First-principles data

Sr2TiSnO6 in P4/mmm, at 2 GPa; WC; theoretical band gap 2.94 eV
Ga3AlN3Sb in P3m1, no. 156, +3% biaxial (0001) strain at constant perpendicular cell length; LDA; theoretical band gap 0.00 eV
Ta2MoCo9 in R3m, no. 160, -1.6% isotropic strain within the (0001) plane; PBEsol; theoretical band gap 0.00 eV
Ga2Al4N3Sb3 in P3m1, no. 156, at p = 1.5 GPa; rVV10; theoretical band gap 0.00 eV
TaNb2VO10 in P4mm; LAK; theoretical band gap 0.62 eV
Ge2N2O in Imm2, no. 44, uniaxial strain ∥ [010]: +3%; HSE06@PBE; theoretical band gap 3.57 eV
WMoS2Se2 in P3m1, -1% biaxial strain in the (0001) plane; LDA; theoretical band gap 0.32 eV [expt.: WMoS2Se2 (alloy, P63/mmc): optical gap = 1.74 eV (nanostructure, UV-Vis absorbance)]
MgSnO2 in Pm, no. 6; LDA; theoretical band gap 1.49 eV
InGaO3 in I4/mcm, no. 140, at p = 2.5 GPa; PBE+D3(BJ); theoretical band gap 0.56 eV [expt.: InGaO3 (β-Ga2O3 type, C2/m) at ambient pressure: band gap = 3.3 eV (approximate)]
hafnium zirconate in Pc, no. 7, at p = 16 GPa; HSE06@PBE; theoretical band gap 6.34 eV
Fe3SSe2 in P3m1, no. 156, keeping the Cu3SSe2 lattice; PBE; theoretical band gap 0.00 eV
ScGaN2 in P4/mmm, no. 123, uniaxial strain ∥ [100]: -0.8%; HSE06; theoretical band gap 0.55 eV